Simulation summary

Q: What does PBE give for TiMoN2 [P63/mmc] (-3% biaxial strain in the (0001) plane)?
A: The DOS near EF (about ±0.2 eV) is 0.567 states/eV per atom, the total energy per atom referenced to zero strain is 39.08 meV/atom and the direction-averaged in-plane stress σip (positive for tension) is -22.30 GPa.

Q: What does PBE give for BaMgAgN [F-43m]?
A: The formation enthalpy is 0.42 eV per atom.

Task: estimate the LDA result for SnSi4C5 [R3m] ((0001) plane strained biaxially by +3%).
Answer: electron band mass 0.35 mₑ

Task: estimate the PBE+D3 result for BiSbO4 [Cmmm] (+2.4% uniaxial strain parallel to [001]).
Answer: total energy per atom referenced to zero strain 5.154 meV/atom and σ_uniaxial (tensile > 0) 4.562 GPa

Task: estimate the PET-OMAD-S (machine-learned potential) result for KBiHf2O6 [Amm2] ((001) plane strained biaxially by +1.6%).
Answer: cell volume per atom 14.2 Å³/atom

Q: What does PBEsol give for MgCdSn2O6 [R3] ((0001) plane strained biaxially by -1%)?
A: The a-axis length is 5.344 Å, the c-axis lattice parameter is 14.56 Å, the ρ is 6.505 g/cm3, the average distance from each atom to its closest neighbor is 2.062 Å, the shortest Mg nearest-neighbour distance is 2.071 Å and the largest Mg–ligand distance in the first coordination shell is 2.187 Å.

Q: What does LDA give for ScIn3O6 [P-3m1]?
A: The calculated lowest direct band-gap energy E_dir is 1.125 eV.

Task: estimate the PBE result for YSc6InN8 [C2/m] (+1.6% uniaxial strain along [001]).
Answer: electron band mass 0.28 mₑ

Task: estimate the PET-OMat-S (machine-learned potential) result for CrNbCSi [R3m] (remark: without LO-TO splitting).
Answer: highest optical phonon frequency at Γ 640 cm⁻¹

Q: What does PBEsol give for HgCr2S4 [Fd-3m] (-3% uniaxial strain along [110])?
A: The DOS near EF (about ±0.4 eV) is 0.234 states/eV per atom, the near-EF spin polarization is 84.79 %, the largest local magnetic moment (spin contribution) is 2.862 Bohr magnetons, the total energy per atom referenced to zero strain is 4.906 meV/atom and the σ_uniaxial (tensile > 0) is -2.638 GPa.
Experiment gives unstrained HgCr2S4 (Fd-3m) an ordered moment of 2.7 μB (for Cr, 1.5 K, neutron powder diffraction).

Task: estimate the r²SCAN result for MgCdZn2S4 [Amm2] (+3.6% biaxial strain in (010), no Poisson relaxation).
Answer: reciprocal of the direction-averaged inverse hole effective mass 0.481 mₑ, total energy per atom referenced to zero strain 25.23 meV/atom and direction-averaged in-plane stress σip (positive for tension) 5.003 GPa

Task: estimate the MACE-MPA-0 (machine-learned potential) result for Sr2SnPbO6 [P4/mmm].
Answer: min. optical phonon freq. at Γ (imag. as negative) -79.37 cm⁻¹

Q: What does rev-vdW-DF2 give for Al3As3N8 [Pm] (remark: doubtful: it includes the strain energy of another functional's geometry)?
A: The formation enthalpy is -0.29 eV per atom.

Q: What does LAK give for PbGeO2 [P4/nmm]?
A: The calculated energy band gap is 1.45 eV.

Task: estimate the vdW-DF2 result for YInSnMoS8 [I-4m2].
Answer: cell volume per atom 28.4 Å³/atom

Task: estimate the revTPSS result for Sr2AlNbO6 [I4/m] (remark: doubtful).
Answer: reciprocal of the direction-averaged inverse hole effective mass 1.137 mₑ